First-principles data

* SnCl4·3H2O (space group #14): r²SCAN+rVV10 volume 14 Å³ per atom; vs measured: volume = 14.96 Å³/atom (150 K, diffraction)
* Ga2SSeTe (space group #9): r²SCAN+rVV10 hydrostatic bulk modulus 32.3 GPa